Computed values

compound; space group; system; functional; remark; result; measured
MnZn4S5; P3m1; -2.4% biaxial strain in the (11-20) plane, other dimensions held; PBE; -; magnetization M 0.5 μB/atom; -
tetragonal CsNa₂CuS₂; P4mm; -; HSEsol; -; theoretical E_gap 1.4 eV; -
rhombohedral YSc₂Al₂N₅; R3m; -0.75% biaxial strain parallel to (101̄0); MACE-MPA-0+D3(BJ) (machine-learned potential); -; cell volume per atom 11 Å3/atom; -
monoclinic CuSb₂VO₆; P2₁/c; -; PBE+U; -; formation energy from the elements -1.7 eV per atom; -
orthorhombic Co₄Pt₃Pd; Pmmm; 16 GPa; revTPSS; -; "DOS within ~0.2 eV of EF 0.907 states/eV per atom; spin polarisation near the Fermi level -58.74 %; maximum atom-resolved spin moment 1.812 Bohr magnetons"; -
SnSiO4; C2; +2% uniaxial strain along [001]; MACE-MPA-0 (machine-learned potential); -; cell volume per atom 19 Å3/atom; -
cubic PbTiO₃; Pm3̄m; -; PBE+rVV10L; -; softest optical mode frequency at q = 0 (negative if unstable) -162.4 cm-1; -
perovskite KMgF₃; -; -; PBE; -; cell volume per atom 14 Å3/atom; volume 12.70 Å³/atom (diffraction)
10H-ZnS; P6₃mc; -; r2SCAN; -; cell volume per atom 20 Å3/atom; volume 19.76 Å³/atom (10-layer polytype, diffraction)
monoclinic Ba₃CoTa₂O₉; C2/m; -; r2SCAN; -; magnetization M 0.2 μB/atom; Ba3CoTa2O9 (hexagonal (trigonal) triple perovskite, P-3m1): saturation moment per atom 0.1033 μB (powder, 2.1 K, magnetisation isotherm)
tetragonal GaAl₂; I4/mmm; 7.5 GPa; PBE; -; theoretical E_gap 0.0 eV; -
PtIr3; P2/m; -; PBE; -; Ir-site bond distance averaged over the first neighbor shell 2.855 angstrom; -
monoclinic AgP₂VSe₆; C2; -; PBE+D3(BJ); -; cell volume per atom 22 Å3/atom; volume 23.35 Å³/atom (diffraction)
SrAl2PbO6; P4/mmm; -; PW91; -; cell volume per atom 11 Å3/atom; -
monoclinic ordered Sn₀.₂₅Ge₀.₅Si₀.₂₅O₂; C2/m; -0.5% biaxial strain parallel to (001); MS2; -; cell volume per atom 10 Å3/atom; -
Pb2BiTaO6; P4/mmm; at 9 GPa; PBE; -; (V − V0)/V0 -6.903 %; -
SiO2; P6222; +2.4% biaxial strain in the (0001) plane, other dimensions held; r2SCAN; -; electron band mass 0.51 mₑ; SiO2 (amorphous): electron mass 0.5 m_e (film, tunnelling effective mass, thermally grown thin oxide, Fowler-Nordheim tunnelling)
Pb5S2Se2Te; I4mm; I4mm order with 60% unlike pairs; PBEsol; -; "cell parameter a 4.317 angstrom; unit-cell edge length c 30.64 angstrom; calculated density 8.058 g cm⁻³; mean distance to the closest neighbouring atom 2.915 angstrom"; -
tetragonal Ba₂ZrPbO₆; P4/mmm; -; PBEsol; -; electron band mass 0.29 mₑ; -
In2AlGaN2As2; Fmm2; -; PBEsol; -; DOS within ~0.2 eV of EF 0.241 states/eV per atom; -
trigonal PbGa₂H₂; P3̄m1; -; PBEsol; -; "DOS within ~0.2 eV of EF 0.135 states/eV per atom; GH 25.29 GPa; Young's modulus (Voigt–Reuss–Hill average) 65.52 GPa; elastic constant C11 107.1 GPa; elastic constant C12 54.34 GPa; elastic constant C13 31.25 GPa"; -
Ruddlesden-Popper Ba₂PbO₄; I4/mmm; 5 GPa; PBE; -; softest optical mode frequency at q = 0 (negative if unstable) 78.53 cm-1; -
hexagonal PtB; P6₃/mmc; -; PBEsol; -; "DOS within ~0.2 eV of EF 0.483 states/eV per atom; ⟨vF⟩ 5.474 10⁵ m/s"; -
TaNbN2; Imm2; -; PBE; doubtful; "mean clamped-ion dielectric constant 22.82; n∞ (orientational average) 4.777"; -
rhombohedral ordered Ge₁.₅Si₁.₅N₄; R3; -; PBEsol+D3; -; theoretical minimum vertical band gap 2.931 eV; -
Ca4CSeI2; C2/m; -; revPBE; -; electron band mass 0.50 mₑ; -
tetragonal ordered Hf₀.₅Zr₀.₂₅Ti₀.₂₅O₂; P4̄2m; -0.75% biaxial strain parallel to (001); PBEsol; -; "cell parameter a 5.000 angstrom; unit-cell edge length c 5.072 angstrom; calculated density 8.175 g cm⁻³; mean distance to the closest neighbouring atom 1.984 angstrom; minimum first-shell coordination distance d_min of Zr 2.105 angstrom; d_max from Zr to its first coordination shell 2.284 angstrom"; -
hexagonal diamond Sn; P63/mmc; -; GFN1-xTB (tight binding); -; softest optical mode frequency at q = 0 (negative if unstable) 22.19 cm-1; -
monoclinic ordered WS₀.₂₅Se₁.₅Te₀.₂₅; Cm; -1.5% biaxial strain parallel to (100); rev-vdW-DF2; doubtful; electron band mass 0.45 mₑ; -
trigonal ordered YGa₀.₅Al₁.₅N₃; P3m1; -; LDA; -; cell volume per atom 10 Å3/atom; -
tetragonal SrFeCO₂; P4/mmm; -; revTPSS; -; theoretical E_gap 0.0 eV; -
tetradymite-type Bi2SeTe2; R-3m; -; rev-vdW-DF2; -; cell volume per atom 33 Å3/atom; -